Simulation summary

RuIr7 (Fm-3m) was studied in TM, where its average volume per atom equals 14.0 Å³ per atom.
C3 Si5 (R3m, no. 160) was studied in r2SCAN meta-GGA, where its average volume per atom equals 12.4 Å³ per atom.
Within DFT-LDA, Ge4 Hf1 Ni4 Ti2 Zr1 (Pm, no. 6) is found to have an average volume per atom of 15.1 Å³ per atom.
Pt2CuAl (Cmmm) was studied in DFT-LDA, where its average volume per atom equals 13.3 Å³ per atom.
RbIBr$_{2}$ (rubidium dibromoiodide) (P6$_{3}$/mmc, no. 194) was studied in MACE-MPA-0 (machine-learned potential), where its average volume per atom equals 55.9 Å³ per atom.
Within GGA-PBEsol, C3 Si2 Sn3 (Fmm2, no. 42) is found to have an average volume per atom of 17.0 Å³ per atom.
Within DFT-LDA, Cd1 Mg4 S1 Se4 (I$\bar{4}$m2, no. 119) is found to have an average volume per atom of 25.5 Å³ per atom.
Measurements on unstrained LiZnN (F-43m) find a volume of 9.67 Å³/atom (diffraction). Within SCAN, half-Heusler lithium zinc nitride (uniaxial strain ε = +0.5% along [111]) is found to have an average volume per atom of 9.6 Å³ per atom.